First-principles data

Calculations on B20 manganese silicide [No. 198] (uniaxial strain ∥ [111]: +0.8%) with MACE-MPA-0 (machine-learned potential) yield a V/N of 11.8 Å3/atom. Measurements on unstrained MnSi (P213) find a volume of 11.82 Å³/atom (diffraction).
Calculations on Cs₃Gd₂Cl₆Br₃ [No. 167] with PBE+U yield a net magnetic moment μ of 1.00 μB per atom.
Calculations on Sc4AlN5 [R-3m] with PET-OMat-S (machine-learned potential) yield an elastic stiffness constant C44 of 130.8 GPa, a polycrystalline Poisson's ratio ν (Hill average) of 0.216, a speed of sound (longitudinal, polycrystalline) of 9.558 km/s, a transverse sound velocity v_t of the polycrystalline aggregate of 5.749 km/s and a Debye characteristic temperature from elastic data of 853.4 K.
Calculations on Ta₅TiC₆ [No. 12] with PET-MAD-S 1.6 (machine-learned potential) yield a compression modulus of 253 GPa.
Calculations on Fe₂CoNi₅ [No. 47] (biaxial ε_∥ = -2.4%, (100) plane) with PBEsol yield a density of electronic states g(E) within roughly 0.2 eV on either side of the Fermi level of 0.669 states/eV per atom, a spin polarization near E_F of -55.25 %, a maximum local spin moment of 2.728 μB, a ΔE vs. the undeformed cell of 12.48 meV/atom and an average of the two in-plane principal stresses (tension taken as positive) of -8.279 GPa.
With SevenNet-l3i5 (machine-learned potential), we obtain for RhCo [Imma] a compression modulus of 182 GPa.
With PBEsol, we obtain for Ba₂ZrHfO₆ [No. 123] (in the unit cell of Ba₂ZrTiO₆) a ⟨d_NN⟩ of 2.210 Å and a mean distance d_avg of the 6 nearest atoms from the Hf site of 2.043 Å.
Calculations on SrYPd₄C₄ [No. 22] with MACE-MPA-0 (machine-learned potential) (remark: without LO-TO splitting) yield a maximum zone-center phonon frequency (no LO-TO splitting) of 466 cm^-1.